{"compound": "HgMgS3Zn", "space_group": "Imm2, #44", "method": "HSE06", "theoretical band gap [eV]": 2.28}
{"compound": "Heusler Co2MnSi", "space_group": "Fm-3m, #225", "system": "-1.6% biaxial strain in the (001) plane", "method": "WC", "density of states within about 0.2 eV of the Fermi level [states/eV per atom]": 0.311, "mean Fermi velocity [10⁵ m/s]": 4.999, "spin polarisation near the Fermi level [%]": 92.79, "largest spin moment on one atom [μB]": 2.848, "measured": "unstrained Co2MnSi (Heusler, Fm-3m): ordered moment 3.57 μB (for Mn)"}
{"compound": "Co3CuO", "space_group": "Pm-3m, #221", "method": "RPA@PBEsol", "remark": "doubtful: it includes the strain energy of another functional's geometry", "formation energy [eV/atom]": -0.01}
{"compound": "TiS2", "system": "sheet, on the lattice of HfS2", "method": "rev-vdW-DF2", "ionization energy [eV]": 6.53}
{"compound": "Pb5Se5SnTe", "space_group": "P3m1, #156", "method": "optB88-vdW", "volume [Å³/atom]": 30.2}
{"compound": "Pb5Se7SnZn", "space_group": "R3m, #160", "method": "SOGGA11", "volume [Å³/atom]": 26.5}
{"compound": "S6SnTiZr", "space_group": "R3, #146", "method": "r2SCAN+D3(BJ)", "theoretical band gap [eV]": 0.59}
{"compound": "Br3InK", "space_group": "R3, #146", "method": "PBEsol", "hole mass (harmonic mean over directions) [m_e]": 0.939, "shear modulus (Hill average) [GPa]": 5.39, "Young's modulus (Hill average) [GPa]": 14.61, "elastic constant C11 [GPa]": 26.76, "elastic constant C12 [GPa]": 16.32}
{"compound": "Mn3Se2Sn2", "space_group": "R-3m, #166", "method": "SevenNet-l3i5 (machine-learned potential)", "bulk modulus [GPa]": 106}
{"compound": "Pt8Ti", "space_group": "I4/mmm, #139", "system": "-1% uniaxial strain along [110]", "method": "PBEsol", "theoretical band gap [eV]": 0.00}
{"compound": "HfMg3Ni6Ti2", "space_group": "Cmmm, #65", "method": "MACE-MPA-0 (machine-learned potential)", "bulk modulus [GPa]": 89}
{"compound": "copper aluminum ditelluride", "space_group": "I-42d, #122", "system": "+0.8% uniaxial strain along [100]", "method": "PBEsol", "hole mass (harmonic mean over directions) [m_e]": 0.241, "energy relative to the unstrained cell [meV/atom]": 0.233, "uniaxial stress, positive in tension [GPa]": 0.367}
{"compound": "As2CdMg2O8", "space_group": "P-1, #2", "system": "on the lattice of Mg2CuAs2O8", "method": "MN12-SX", "theoretical band gap [eV]": 4.57}
{"compound": "germanium tetrafluoride", "space_group": "C2/c, #15", "method": "rVV10", "remark": "doubtful: two programs disagree under rVV10", "volume [Å³/atom]": 14.3, "measured": "GeF4 (I-43m): volume 16.50 Å³/atom (diffraction)"}
{"compound": "lead dioxide", "space_group": "I41/amd, #141", "system": "+3% biaxial strain in the (100) plane", "method": "HSE06", "remark": "doubtful", "theoretical smallest direct gap [eV]": 1.048}
{"compound": "Al2CuPtTi2", "space_group": "P-6m2, #187", "system": "-0.8% uniaxial strain along [1-100]", "method": "PBEsol", "volume [Å³/atom]": 14.7}
{"compound": "Pt10TaTi", "space_group": "C2/m, #12", "method": "EAM (force field)", "shear modulus (Hill average) [GPa]": 45.57, "Young's modulus (Hill average) [GPa]": 128.3, "Poisson's ratio (Hill average)": 0.408, "longitudinal speed of sound in a polycrystal [km/s]": 3.882, "transverse speed of sound in a polycrystal [km/s]": 1.528, "elastic Debye temperature [K]": 207.0}
{"compound": "CuMnZr4", "space_group": "P4/mmm, #123", "method": "PBEsol", "volume [Å³/atom]": 18.1}
{"compound": "C4V4Zr", "space_group": "I4/m, #87", "method": "PBEsol", "theoretical band gap [eV]": 0.00}
{"compound": "ordered K0.5Na0.5AlGe", "space_group": "P4mm, #99", "system": "at 8 GPa", "method": "r2SCAN", "remark": "without LO-TO splitting", "highest zone-center phonon frequency [cm-1]": 376}
{"compound": "O8P2RbTa", "space_group": "C2/m, #12", "system": "+1.5% uniaxial strain along [001]", "method": "EV93", "remark": "doubtful", "hole mass (harmonic mean over directions) [m_e]": 3.867}
{"compound": "IrLu4O12Sc2", "space_group": "P1, #1", "method": "PBEsol", "net magnetic moment [μB/atom]": 0.16}
{"compound": "La5Sb8Sc3", "space_group": "R-3m, #166", "method": "PBEsol", "formation energy [eV/atom]": -1.11}
{"compound": "NbMo2S3Se3", "space_group": "P3m1", "system": "+1% uniaxial strain along [1-100], other dimensions held", "method": "r2SCAN+D3(BJ)", "density of states within about 0.2 eV of the Fermi level [states/eV per atom]": 0.307, "energy relative to the unstrained cell [meV/atom]": 1.086, "uniaxial stress, positive in tension [GPa]": 1.906}